crystal & space group & case & method & remark & result & experiment \\
\hline
Zn$_3$BeN$_2$O & P4/mmm & - & GGA-PBEsol & - & atomic volume 10.0 Å³/atom & - \\
FeCo$_3$Pd & P1 & P1 order & GGA-PBEsol & - & net magnetic moment μ 1.58 μ_B/atom & - \\
MoW$_3$S$_8$ & Imm2 & -1.5% uniaxial strain along [100] & rev-vdW-DF2 & - & atomic volume 17.8 Å³/atom & - \\
HfTiZr$_2$Pt$_2$Si$_6$ & Cm & on the lattice of HfTiZr2Ni2Si6 & GGA-PBEsol & - & electronic density of states near the Fermi level (within about 0.4 eV) 0.581 states/eV per atom & - \\
TiRh & P4/mmm & +2% biaxial strain in the (001) plane, other dimensions held & r2SCAN-L & - & electronic density of states near the Fermi level (within about 0.2 eV) 1.361 states/eV per atom; mean magnitude of the group velocity on the Fermi surface 3.267 10⁵ m/s; energy difference ΔE with respect to the unstrained lattice 13.92 meV/atom; mean in-plane stress (negative in compression) 7.399 GPa & - \\
CO2-III & Cmce & - & rVV10 & - & relative total energy (Pa$\bar{3}$ phase taken as zero) 7.75 meV/atom & - \\
Rb$_2$CdGeSe$_4$ & I$\bar{4}$ & +3% shear strain between [100] and [001] & r²SCAN & - & theoretical smallest direct gap 1.964 eV & - \\
BaZrN$_2$ & R$\bar{3}$m & - & GGA-PBEsol & - & electronic density of states near the Fermi level (within about 0.2 eV) 0.176 states/eV per atom; mean magnitude of the group velocity on the Fermi surface 2.825 10⁵ m/s & - \\
CuAgAsO$_3$ & Pc & - & r²SCAN & - & E$_f$ -0.77 eV atom⁻¹ & - \\
D022 TiAl3 & I4/mmm & - & GGA-PBEsol & - & atomic volume 15.6 Å³/atom & - \\
La6InSn2 & P-62m & - & GGA-PBEsol & - & electronic density of states near the Fermi level (within about 0.2 eV) 1.273 states/eV per atom; isotropic shear modulus μ (Hill approximation) 14.09 GPa; Hill-averaged Young's modulus 38.49 GPa; C$_{11}$ 72.59 GPa; C$_{12}$ 43.03 GPa; C$_{13}$ 39.25 GPa & - \\
MnGeO$_3$ & R32 & - & GGA-PBEsol & not the ground state & atomic volume 10.3 Å³/atom & MnGeO3 (Pbca): volume = 12.20 Å³/atom (diffraction) \\
C7H3F2As & P21/m & - & HSE06+D3 & doubtful & reciprocal of the direction-averaged inverse hole effective mass 3.016 m₀ & - \\
Li$_4$IrAuIn$_2$ & P$\bar{6}$m2 & - & DFT-LDA & doubtful: it includes the strain energy of another functional's geometry & E$_f$ -0.25 eV atom⁻¹ & - \\
Ag$_2$ZnSiSSe$_3$ & Cm & +2.4% biaxial strain in the (001) plane & r²SCAN & - & largest Se–ligand distance in the first coordination shell 2.714 Å; lattice strain Δd/d$_0$ of the (001) planes -2.326 % & - \\
Re$_5$In & Cmmm & - & r²SCAN & - & theoretical band gap 0.00 eV & - \\
MgCdZnSe$_3$ & P6$_3$mc & at 6 GPa & r²SCAN & - & atomic volume 23.7 Å³/atom & - \\
V$_2$Ag$_5$ & I4/mmm & - & MACE-MPA-0 (machine-learned potential) & doubtful: it relaxed to a cell whose proportions differ from the given one's by over 8% & E$_f$ 0.14 eV atom⁻¹ & - \\
La2CoIr3B4C2 & P42/nnm & - & r²SCAN & - & theoretical density 10.62 g cm⁻³; average distance from each atom to its closest neighbor 1.946 Å; cell length a 5.418 Å; c 10.45 Å & - \\
Sr$_2$Pb$_4$I$_{11}$Br & Pm & - & r2SCAN+rVV10 & - & theoretical band gap 2.69 eV & - \\
PbO & Pnma & - & rev-vdW-DF2 & - & atomic volume 19.1 Å³/atom & PbO (P4/nmm): volume = 19.64 Å³/atom (2 K, diffraction) \\
Mg$_3$Pd$_4$Ga$_2$ & P$\bar{3}$m1 & +1.2% biaxial strain in the (0001) plane & r²SCAN & - & atomic volume 15.7 Å³/atom & - \\
K2Pd2CoS4 & Fmmm & no spin & GGA-PBEsol & - & cell length a 6.246 Å; b 9.709 Å; c 13.09 Å; theoretical density 4.002 g cm⁻³; average distance from each atom to its closest neighbor 2.471 Å & - \\
ZnGaNO & Pca2$_1$ & - & r²SCAN & - & cell length a 5.573 Å; b 6.425 Å; c 5.216 Å; theoretical density 5.872 g cm⁻³; average distance from each atom to its closest neighbor 1.937 Å; min. Ga–1NN distance 1.920 Å & - \\
Sc$_4$Hf$_2$TlIn & P4/mmm & - & r2SCAN+SOC & - & electronic density of states near the Fermi level (within about 0.4 eV) 0.949 states/eV per atom & - \\
MgS2 & R-3m & - & HSE & - & theoretical band gap 2.11 eV & - \\
AlBN$_2$ & P$\bar{6}$m2 & - & GW (G0W0@HSE06) & - & theoretical smallest direct gap 4.712 eV & - \\
Co2Pd3Mn4 & C2/m & - & GGA-PBEsol & - & theoretical band gap 0.00 eV & - \\
HfTaV2O6 & R3 & on the lattice of TiTaV2O6 & HSE & - & net magnetic moment μ 0.50 μ_B/atom & - \\
Cu$_2$Sc$_3$AlO$_8$ & R$\bar{3}$m & - & LAK & doubtful: it includes the strain energy of another functional's geometry & E$_f$ -2.81 eV atom⁻¹ & - \\
Pt$_2$CuAl$_4$ & I4/mmm & - & r²SCAN & - & theoretical density 8.933 g cm⁻³; average distance from each atom to its closest neighbor 2.660 Å; cell length a 2.836 Å; c 25.97 Å; ⟨d⟩ from the Pt site to its 13 NNs 2.761 Å & - \\
Fe$_2$PtB$_2$ & P4/mbm & - & r²SCAN & doubtful & E$_f$ -0.15 eV atom⁻¹ & - \\